Q: What does HSE06 give for a film, in (0001) orientation, of Fe7 Ni2 (about 7 Å thick ({111} on the underlying cubic axes), with Ru for the outermost Fe)?
A: The calculated band gap is 0.00 eV.

Q: What does LDA give for HgS (mercury sulfide) [P4₂/mnm]?
A: The calculated band gap is 0.00 eV.
In experiments on HgS (P3221), the band gap is 2.0 eV.